Simulation summary

According to GGA-PBEsol, Ga4Al4AsPSb6 [Cm] has a DOS within ~0.4 eV of E_F of 0.062 states/eV per atom.

According to MS-PBEl, TaNb2Mn3 [I4/mmm] (ordering with I4/mmm symmetry, 56% of pairs unlike) has a DOS within ~0.4 eV of E_F of 0.324 states/eV per atom.

At the LAK level, CuCr5Se8 [F-43m] (under biaxial strain of +2.4% in the (001) plane) shows a DOS within ~0.4 eV of E_F of 0.253 states/eV per atom, a spin polarization ratio near the Fermi energy of 80.26 % and a maximum local spin moment of 3.540 Bohr magnetons.

According to optB88-vdW, TiSiGe [P2/c] (-3% biaxial strain in the (010) plane) has a DOS within ~0.4 eV of E_F of 0.380 states/eV per atom.

According to vdW-DF2, Cu2ZnSiTe4 [Aem2] has a DOS within ~0.4 eV of E_F of 0.208 states/eV per atom.

At the GGA-PBEsol level, Rh2Pt4In7Sn [Pm] shows a DOS within ~0.4 eV of E_F of 0.494 states/eV per atom.

At the r2SCAN+SOC level, Cu4AlInS6 [Cm] shows a DOS within ~0.4 eV of E_F of 0.522 states/eV per atom.

At the TASK level, Sc3P2Bi [P63/mmc] shows a DOS within ~0.4 eV of E_F of 0.332 states/eV per atom.

According to HSE, MnFe3Ni12 [P4/mmm] has a DOS within ~0.4 eV of E_F of 0.171 states/eV per atom, a spin polarization ratio near the Fermi energy of 15.75 % and a maximum local spin moment of 3.877 Bohr magnetons.

According to GGA-PBEsol, TiCrMo2C2N2 [P-3m1] has a DOS within ~0.4 eV of E_F of 0.459 states/eV per atom, a spin polarization ratio near the Fermi energy of -1.34 % and a maximum local spin moment of 0.277 Bohr magnetons.

According to r2SCAN+D3(BJ), C2H10N2Te5 [P21212] has a DOS within ~0.4 eV of E_F of 0.139 states/eV per atom.

At the HSE level, CoNiZrSi2 [F222] (on the lattice of CoPdZrSi2) shows a DOS within ~0.4 eV of E_F of 0.289 states/eV per atom, a spin polarization ratio near the Fermi energy of -1.95 % and a maximum local spin moment of 1.585 Bohr magnetons.

According to r²SCAN, AuCu2GeTe4 [Ama2] has a DOS within ~0.4 eV of E_F of 0.400 states/eV per atom and an energy relative to the I-42m ordering of 8.238 meV atom⁻¹.

At the LDA level, Hf3TaS5Te3 [P3m1] shows a DOS within ~0.4 eV of E_F of 0.362 states/eV per atom.

According to MVS, LiBa2PtO6 [I4/mmm] has a DOS within ~0.4 eV of E_F of 0.779 states/eV per atom.

At the SG4 level, Au6Sn5 [C2/c] shows a DOS within ~0.4 eV of E_F of 0.373 states/eV per atom.

According to HSE06+D3(BJ), TiNb3S4Se4 [P3m1] (at 1.5 GPa) has a DOS within ~0.4 eV of E_F of 0.192 states/eV per atom, a spin polarization ratio near the Fermi energy of -48.47 % and a maximum local spin moment of 0.556 Bohr magnetons.

According to r²SCAN, La4Zr3TiBi2Sb2 [C2] has a DOS within ~0.4 eV of E_F of 0.854 states/eV per atom.

At the r²SCAN level, NbW2MoS8 [P3m1] shows a DOS within ~0.4 eV of E_F of 0.195 states/eV per atom.

According to GGA-PBEsol, MoFeIrGe [R3m] has a DOS within ~0.4 eV of E_F of 0.990 states/eV per atom and a maximum local spin moment of 2.407 Bohr magnetons.

At the HISS level, Mo4ZrSTe9 [Cm] shows a DOS within ~0.4 eV of E_F of 0.175 states/eV per atom.

At the LDA level, U2Mn3Si [P63/mmc] shows a DOS within ~0.4 eV of E_F of 1.688 states/eV per atom and a maximum local spin moment of 0.000 Bohr magnetons.

According to r²SCAN, RuIr2Co [Pmmm] (two-up, one-down spin sequence) has a DOS within ~0.4 eV of E_F of 0.995 states/eV per atom, a spin polarization ratio near the Fermi energy of -8.15 % and a maximum local spin moment of 1.818 Bohr magnetons.

According to GGA-PBEsol, NbMoTi4Si2C8 [Pm] has a DOS within ~0.4 eV of E_F of 0.373 states/eV per atom.

According to GGA-PBEsol, InPd4BiSb2 [Cm] (Cm ordering) has a DOS within ~0.4 eV of E_F of 0.462 states/eV per atom and an energy relative to the Imm2 ordering of -8.427 meV atom⁻¹.

At the HSE level, TiRh4Zn2Ge [P4/mmm] (ordering with P4/mmm symmetry, 100% of pairs unlike) shows a DOS within ~0.4 eV of E_F of 0.224 states/eV per atom.

At the revTPSS level, Sn3MoSe2Te6 [P3m1] shows a DOS within ~0.4 eV of E_F of 0.516 states/eV per atom.

At the PBEsol+SOC level, L10 PtNi [P4/mmm] shows a DOS within ~0.4 eV of E_F of 1.558 states/eV per atom, a maximum local spin moment of 0.554 Bohr magnetons and a maximum absolute local orbital moment of 0.059 Bohr magnetons. When Ni0.5Pt0.5 (alloy, Fm-3m) is measured, the ordered moment is 0.28 μB (for Ni, magnetic diffuse neutron scattering).

According to MS-PBEl, PtSbSe [P213] has a DOS within ~0.4 eV of E_F of 0.424 states/eV per atom.

At the rev-vdW-DF2 level, ZrTaSn2S8 [P2/m] (under biaxial strain of +2.4% in the (100) plane) shows a DOS within ~0.4 eV of E_F of 0.235 states/eV per atom, an energy difference ΔE with respect to the unstrained lattice of 5.317 meV atom⁻¹ and a mean in-plane stress (negative in compression) of 1.536 GPa.

At the GGA-PBEsol level, Nb3TiSi2Sn2 [P-6m2] shows a DOS within ~0.4 eV of E_F of 0.520 states/eV per atom.

According to SCAN, WN [P63mc] (under biaxial strain of -0.8% in the (0001) plane) has a DOS within ~0.4 eV of E_F of 0.375 states/eV per atom.